Computed values

r²SCANh predicts that Ag12GaAl11Se12S12 [P1, triclinic] has a cell volume per atom of 22.8 Å³ per atom.
rev-vdW-DF2 predicts that Li2BaZn [R3m, rhombohedral] has a cell volume per atom of 28.2 Å³ per atom.
DFT-r2SCAN gives Pt3Zr(SO4)4 [P1, triclinic] a cell volume per atom of 12.7 Å³ per atom.
DFT-r2SCAN gives Cu6Al5 [Cm, monoclinic] a cell volume per atom of 13.3 Å³ per atom.
DFT-r2SCAN predicts that Sc5MgGa3 [P63/mcm, hexagonal] has a cell volume per atom of 20.0 Å³ per atom.
r²SCAN+rVV10 gives K2Cu2SnTe4 [Ibam, orthorhombic] a cell volume per atom of 31.0 Å³ per atom.
DFT-r2SCAN gives SrRh4Ge6 [I-42m, tetragonal] a cell volume per atom of 17.9 Å³ per atom.
DFT-r2SCAN predicts that Ta4WGeB2 [I4/mcm, tetragonal] has a cell volume per atom of 13.9 Å³ per atom.
DFT-r2SCAN gives Pb2SiSe4 [P21/c, monoclinic] a cell volume per atom of 29.9 Å³ per atom. When it is measured, the volume is 27.97 Å³/atom (diffraction).
DFT-HSE06 gives olivine-type NaLuGeO4 a cell volume per atom of 13.5 Å³ per atom.
DFT-r2SCAN gives MgIn2 [I4/mmm] a cell volume per atom of 23.9 Å³ per atom.
DFT-r2SCAN predicts that PdAg [P4/nmm] has a cell volume per atom of 16.0 Å³ per atom.
r²SCAN+rVV10 gives AgCu2GeTe4 [I-42m, tetragonal] a cell volume per atom of 27.2 Å³ per atom.
DFT-r2SCAN gives NaBa3IrO6 [R-3c, rhombohedral] a cell volume per atom of 16.1 Å³ per atom. In the lab, it shows a volume of 16.02 Å³/atom (diffraction).
HSE06+D3 gives AlS [R3m, rhombohedral] a cell volume per atom of 20.9 Å³ per atom.
DFT-HSE06 predicts that La3NdO6 [R-3] has a cell volume per atom of 18.1 Å³ per atom.